Relaxed structures from a DFT study of interstitial Mo in Al2O3 (R-3c)

They can include metastable forms and reference structures, such as a clean host or a free molecule. Learned potentials proposed many of the starting structures, and made any amorphous part.

A periodic cell (Al32MoO48), relaxed in DD-RSH-CAM with forces of up to 0.14 eV/Å left:
81
Lattice="-4.7595 -8.2436 0 -9.5189 0 0 -4.7595 -2.7479 -8.6638" pbc="T T T"
Al -9.526 -8.259 -8.433
Al -11.908 -4.109 -8.435
Al -7.124 -4.123 -8.432
Al -14.279 -8.246 -8.292
O -13.353 -9.625 -7.566
O -8.602 -9.616 -7.581
O -15.935 -8.357 -7.567
O -11.181 -8.375 -7.597
O -13.549 -6.753 -7.567
O -8.773 -6.756 -7.624
O -10.988 -5.515 -7.628
O -6.196 -5.498 -7.594
O -13.544 -4.231 -7.579
O -8.801 -4.221 -7.622
O -11.18 -2.617 -7.597
O -6.412 -2.643 -7.578
Al -11.916 -6.898 -6.727
Al -7.112 -6.872 -6.724
Al -9.534 -2.727 -6.725
Al -4.759 -2.75 -6.733
Al -9.53 -5.499 -6.552
Al -16.663 -9.619 -6.247
Al -11.897 -9.627 -6.245
Al -14.276 -5.494 -6.245
O -10.532 -7.043 -5.475
O -7.664 -5.609 -5.461
O -10.358 -3.849 -5.474
O -10.251 -9.755 -5.417
O -15.01 -9.689 -5.417
O -12.663 -8.162 -5.418
O -7.86 -8.132 -5.429
O -15.156 -6.893 -5.416
O -12.627 -5.621 -5.427
O -5.467 -4.004 -5.417
O -12.84 -2.735 -5.418
O -8.07 -2.748 -5.425
Al -9.504 -8.283 -4.577
Al -14.276 -8.248 -4.565
Al -11.942 -4.115 -4.576
Al -7.11 -4.095 -4.574
Mo -9.515 -5.497 -4.331
Al -11.926 -6.9 -4.087
Al -7.094 -6.88 -4.087
Al -9.531 -2.711 -4.086
Al -4.76 -2.748 -4.098
O -6.196 -8.26 -3.246
O -10.967 -8.247 -3.239
O -8.679 -7.151 -3.195
O -13.569 -6.991 -3.246
O -11.371 -5.386 -3.199
O -6.409 -5.374 -3.234
O -3.88 -4.102 -3.246
O -8.503 -3.949 -3.19
O -11.176 -2.863 -3.237
O -6.373 -2.832 -3.245
O -4.027 -1.308 -3.246
O -8.786 -1.24 -3.247
Al -4.762 -5.501 -2.417
Al -7.14 -1.369 -2.418
Al -2.373 -1.376 -2.417
Al -9.515 -5.492 -2.108
Al -9.503 -8.268 -1.939
Al -14.278 -8.245 -1.93
Al -11.928 -4.122 -1.939
Al -7.123 -4.097 -1.936
O -12.626 -8.352 -1.085
O -7.857 -8.378 -1.066
O -5.493 -6.764 -1.084
O -12.842 -5.496 -1.068
O -5.489 -4.241 -1.095
O -7.857 -2.619 -1.067
O -3.103 -2.638 -1.096
O -10.436 -1.378 -1.083
O -5.685 -1.369 -1.097
O -10.237 -6.774 -1.041
O -8.052 -5.48 -1.036
O -10.267 -4.236 -1.038
Al -4.759 -2.749 -0.37
Al -11.914 -6.871 -0.231
Al -7.13 -6.886 -0.229
Al -9.511 -2.735 -0.229

A periodic cell (Al32MoO48, charge -1, net moment 1 μB), relaxed in DD-RSH-CAM with forces of up to 0.24 eV/Å left:
81
Lattice="-4.7595 -8.2436 0 -9.5189 0 0 -4.7595 -2.7479 -8.6638" pbc="T T T"
Al -11.897 -4.097 -8.408
Al -7.136 -4.142 -8.419
Al -14.256 -8.29 -8.251
Al -9.621 -8.174 -8.224
O -11.431 -8.545 -7.752
O -8.479 -6.645 -7.846
O -10.987 -5.496 -7.664
O -8.623 -9.591 -7.555
O -6.158 -5.471 -7.552
O -8.811 -4.251 -7.583
O -13.531 -4.227 -7.553
O -6.423 -2.705 -7.57
O -13.451 -9.72 -7.526
O -15.913 -8.371 -7.542
O -13.546 -6.759 -7.541
O -11.207 -2.634 -7.534
Al -11.877 -6.94 -6.774
Al -7.032 -6.864 -6.728
Al -9.567 -2.816 -6.686
Al -4.777 -2.749 -6.723
O -10.1 -7.436 -6.57
Al -9.471 -5.734 -6.642
Al -11.96 -9.678 -6.32
Al -16.643 -9.614 -6.227
Al -14.237 -5.476 -6.224
O -14.998 -9.687 -5.376
O -10.299 -9.745 -5.433
O -12.58 -8.144 -5.427
O -7.803 -8.114 -5.426
O -15.141 -6.869 -5.4
O -12.618 -5.596 -5.415
O -7.733 -5.614 -5.381
O -5.461 -3.992 -5.396
O -8.08 -2.779 -5.391
O -12.855 -2.701 -5.39
O -10.351 -3.875 -5.325
Al -9.624 -8.071 -5.002
Al -14.232 -8.223 -4.554
Al -12.006 -4.089 -4.533
Al -7.073 -4.084 -4.542
Mo -9.627 -5.62 -4.342
Al -9.561 -2.683 -4.056
Al -4.771 -2.645 -4.069
Al -11.852 -6.906 -4.001
Al -7.091 -6.89 -4.047
O -6.194 -8.25 -3.234
O -13.546 -6.989 -3.244
O -6.392 -5.357 -3.209
O -3.891 -4.063 -3.222
O -8.561 -4.035 -3.193
O -11.187 -2.829 -3.206
O -6.399 -2.838 -3.217
O -8.792 -1.243 -3.224
O -4.03 -1.225 -3.232
O -11.073 -8.264 -3.079
O -11.327 -5.321 -3.145
O -8.619 -6.903 -3.002
Al -7.167 -1.384 -2.356
Al -2.399 -1.349 -2.411
Al -4.741 -5.507 -2.345
Al -9.502 -5.468 -2.061
Al -9.546 -8.242 -2.023
Al -14.282 -8.244 -1.907
Al -11.924 -4.093 -1.891
Al -7.122 -4.111 -1.903
O -7.884 -8.386 -1.071
O -5.506 -6.781 -1.115
O -12.83 -5.505 -1.099
O -7.875 -2.628 -1.064
O -3.091 -2.578 -1.135
O -10.433 -1.371 -1.06
O -5.689 -1.359 -1.075
O -12.664 -8.359 -1.013
O -10.259 -6.75 -1.01
O -8.082 -5.438 -0.995
O -10.275 -4.206 -1.006
O -5.497 -4.241 -1.04
Al -4.729 -2.711 -0.401
Al -7.153 -6.932 -0.328
Al -11.946 -6.843 -0.221
Al -9.513 -2.728 -0.199

A periodic cell (Al32MoO48, charge -2, net moment 2 μB), relaxed in DD-RSH-CAM with forces of up to 0.43 eV/Å left:
81
Lattice="-4.7595 -8.2436 0 -9.5189 0 0 -4.7595 -2.7479 -8.6638" pbc="T T T"
Al -11.903 -4.085 -8.412
Al -7.139 -4.14 -8.413
Al -14.257 -8.278 -8.271
Al -9.629 -8.169 -8.226
O -11.426 -8.563 -7.751
O -8.487 -6.628 -7.845
O -11.007 -5.493 -7.694
O -8.627 -9.589 -7.564
O -15.915 -8.361 -7.564
O -6.169 -5.475 -7.552
O -13.541 -4.223 -7.561
O -8.816 -4.24 -7.585
O -6.418 -2.715 -7.563
O -13.453 -9.713 -7.539
O -13.554 -6.752 -7.539
O -11.205 -2.621 -7.546
Al -11.879 -6.906 -6.725
Al -7.048 -6.871 -6.717
Al -9.558 -2.8 -6.681
Al -4.778 -2.751 -6.725
O -10.101 -7.437 -6.589
Al -9.513 -5.697 -6.649
Al -11.957 -9.676 -6.335
Al -16.618 -9.635 -6.238
Al -14.263 -5.474 -6.23
O -7.769 -8.153 -5.457
O -10.296 -9.765 -5.442
O -14.982 -9.634 -5.391
O -12.59 -8.153 -5.424
O -15.148 -6.862 -5.4
O -12.658 -5.581 -5.446
O -7.733 -5.645 -5.359
O -5.478 -3.997 -5.395
O -8.065 -2.77 -5.396
O -12.858 -2.709 -5.397
O -10.364 -3.744 -5.331
Al -9.578 -8.127 -5.058
Al -14.245 -8.208 -4.557
Al -11.973 -4.122 -4.565
Al -7.095 -4.093 -4.536
Mo -9.66 -5.805 -4.36
Al -9.564 -2.684 -4.059
Al -4.763 -2.66 -4.07
Al -11.85 -6.966 -3.991
Al -7.121 -6.893 -4.013
O -6.194 -8.258 -3.232
O -13.557 -6.995 -3.248
O -11.37 -5.33 -3.185
O -6.38 -5.344 -3.205
O -3.895 -4.062 -3.226
O -8.542 -4.024 -3.192
O -11.185 -2.824 -3.191
O -6.391 -2.832 -3.212
O -8.795 -1.246 -3.218
O -4.03 -1.232 -3.224
O -11.112 -8.263 -3.003
O -8.481 -6.898 -2.806
Al -4.736 -5.505 -2.354
Al -2.402 -1.355 -2.4
Al -7.177 -1.398 -2.343
Al -9.447 -5.446 -2.088
Al -9.542 -8.225 -2.03
Al -14.286 -8.249 -1.908
Al -11.917 -4.098 -1.92
Al -7.111 -4.099 -1.902
O -5.513 -6.781 -1.127
O -12.832 -5.502 -1.109
O -7.878 -2.618 -1.068
O -3.088 -2.592 -1.136
O -10.428 -1.376 -1.057
O -5.686 -1.357 -1.066
O -12.682 -8.354 -0.993
O -7.874 -8.425 -1.029
O -10.252 -6.725 -1.011
O -8.07 -5.38 -0.955
O -10.273 -4.197 -1.028
O -5.49 -4.24 -1.039
Al -7.168 -6.923 -0.35
Al -4.723 -2.709 -0.406
Al -11.941 -6.83 -0.232
Al -9.515 -2.731 -0.2

A periodic cell (Al32MoO48, charge -2), relaxed in DD-RSH-CAM:
81
Lattice="-4.7595 -8.2436 0 -9.5189 0 0 -4.7595 -2.7479 -8.6638" pbc="T T T"
Al -11.901 -4.093 -8.405
Al -7.139 -4.144 -8.411
Al -14.256 -8.282 -8.267
Al -9.633 -8.184 -8.246
O -11.454 -8.56 -7.765
O -8.477 -6.628 -7.835
O -11.003 -5.49 -7.662
O -8.623 -9.596 -7.561
O -6.153 -5.474 -7.559
O -13.538 -4.222 -7.563
O -8.813 -4.248 -7.574
O -6.42 -2.713 -7.565
O -13.467 -9.721 -7.534
O -15.915 -8.367 -7.549
O -13.546 -6.756 -7.55
O -11.21 -2.628 -7.533
Al -11.879 -6.906 -6.717
Al -7.039 -6.86 -6.719
Al -9.564 -2.817 -6.681
Al -4.775 -2.747 -6.719
O -10.102 -7.466 -6.625
Al -9.509 -5.74 -6.613
Al -11.959 -9.669 -6.336
Al -16.634 -9.619 -6.222
Al -14.261 -5.47 -6.231
O -14.993 -9.669 -5.374
O -10.291 -9.738 -5.436
O -12.581 -8.152 -5.434
O -7.793 -8.124 -5.435
O -15.127 -6.878 -5.406
O -12.67 -5.575 -5.432
O -7.668 -5.621 -5.382
O -5.471 -3.98 -5.397
O -8.075 -2.767 -5.399
O -12.851 -2.705 -5.391
O -10.362 -3.83 -5.333
Al -9.616 -8.036 -5.049
Al -14.217 -8.209 -4.553
Al -7.09 -4.085 -4.55
Al -11.986 -4.126 -4.546
Mo -9.602 -5.621 -4.346
Al -9.565 -2.685 -4.063
Al -4.764 -2.644 -4.073
Al -11.784 -6.905 -3.979
Al -7.115 -6.88 -4.038
O -6.186 -8.243 -3.231
O -13.531 -6.986 -3.24
O -6.386 -5.353 -3.2
O -3.905 -4.056 -3.218
O -8.555 -4.026 -3.207
O -11.181 -2.815 -3.194
O -6.397 -2.838 -3.219
O -8.793 -1.245 -3.22
O -4.02 -1.247 -3.214
O -11.364 -5.292 -3.14
O -11.085 -8.281 -3.044
O -8.572 -6.945 -2.942
Al -4.734 -5.503 -2.358
Al -7.172 -1.399 -2.35
Al -2.393 -1.347 -2.405
Al -9.516 -5.508 -2.085
Al -9.544 -8.257 -2.035
Al -14.277 -8.243 -1.911
Al -11.926 -4.084 -1.899
Al -7.126 -4.117 -1.911
O -7.878 -8.404 -1.05
O -5.504 -6.78 -1.115
O -12.842 -5.498 -1.088
O -7.877 -2.632 -1.069
O -3.088 -2.582 -1.124
O -10.427 -1.373 -1.061
O -5.688 -1.369 -1.062
O -12.668 -8.36 -1.004
O -10.27 -6.761 -1.009
O -8.092 -5.438 -1.005
O -10.274 -4.212 -1.018
O -5.502 -4.239 -1.03
Al -4.725 -2.714 -0.372
Al -7.162 -6.932 -0.344
Al -11.95 -6.84 -0.216
Al -9.511 -2.736 -0.203

A periodic cell (Al32MoO48, charge -3, net moment 1 μB), relaxed in DD-RSH-CAM with forces of up to 0.12 eV/Å left:
81
Lattice="-4.7595 -8.2436 0 -9.5189 0 0 -4.7595 -2.7479 -8.6638" pbc="T T T"
Al -11.919 -4.075 -8.402
Al -9.743 -8.274 -8.292
Al -7.14 -4.136 -8.33
Al -14.232 -8.275 -8.234
O -11.402 -8.913 -8.005
O -8.537 -6.692 -7.808
O -8.642 -9.607 -7.591
O -15.92 -8.362 -7.569
O -11.062 -5.46 -7.647
O -6.159 -5.513 -7.559
O -8.852 -4.298 -7.559
O -13.547 -4.22 -7.554
O -13.55 -9.708 -7.46
O -13.541 -6.737 -7.515
O -11.222 -2.624 -7.53
O -6.401 -2.918 -7.333
O -10.321 -7.538 -6.725
Al -7.066 -6.87 -6.719
Al -9.59 -5.81 -6.66
Al -9.571 -2.838 -6.672
Al -4.768 -2.752 -6.684
Al -11.964 -9.716 -6.48
Al -11.95 -6.742 -6.546
Al -16.615 -9.62 -6.234
Al -14.313 -5.448 -6.215
O -12.578 -8.149 -5.477
O -7.795 -8.137 -5.499
O -10.266 -9.723 -5.419
O -15.142 -6.873 -5.406
O -7.651 -5.584 -5.399
O -12.721 -5.498 -5.414
O -8.094 -2.762 -5.378
O -12.843 -2.679 -5.382
O -15.014 -9.649 -5.347
O -5.428 -3.988 -5.308
O -10.378 -3.792 -5.321
Al -9.621 -8.005 -5.138
Al -14.205 -8.194 -4.59
Al -7.082 -4.068 -4.562
Al -11.988 -4.078 -4.528
Mo -9.593 -5.64 -4.406
Al -9.56 -2.661 -4.077
Al -4.762 -2.606 -4.058
Al -7.185 -6.881 -4.025
Al -11.731 -6.917 -3.911
O -13.483 -6.981 -3.293
O -6.172 -8.259 -3.248
O -11.325 -5.256 -3.169
O -6.378 -5.318 -3.203
O -8.578 -4.034 -3.219
O -3.884 -4.028 -3.204
O -11.169 -2.803 -3.179
O -6.404 -2.814 -3.204
O -8.77 -1.238 -3.226
O -3.988 -1.257 -3.144
O -11.075 -8.29 -3.013
O -8.232 -6.953 -2.514
Al -4.702 -5.495 -2.412
Al -7.165 -1.387 -2.332
Al -2.361 -1.361 -2.346
Al -9.506 -5.494 -2.097
Al -14.247 -8.27 -1.958
Al -9.519 -8.251 -2.027
Al -11.911 -4.084 -1.893
Al -7.122 -4.056 -1.925
O -5.453 -6.779 -1.282
O -12.816 -5.504 -1.133
O -7.882 -2.596 -1.074
O -3.065 -2.622 -1.085
O -10.393 -1.374 -1.063
O -12.66 -8.346 -1.009
O -10.254 -6.75 -1.003
O -8.125 -5.247 -0.956
O -10.29 -4.197 -1.02
O -5.508 -4.236 -1.031
O -5.681 -1.37 -1.047
O -7.836 -8.5 -0.918
Al -7.218 -6.829 -0.868
Al -4.706 -2.722 -0.381
Al -11.949 -6.817 -0.216
Al -9.513 -2.737 -0.196
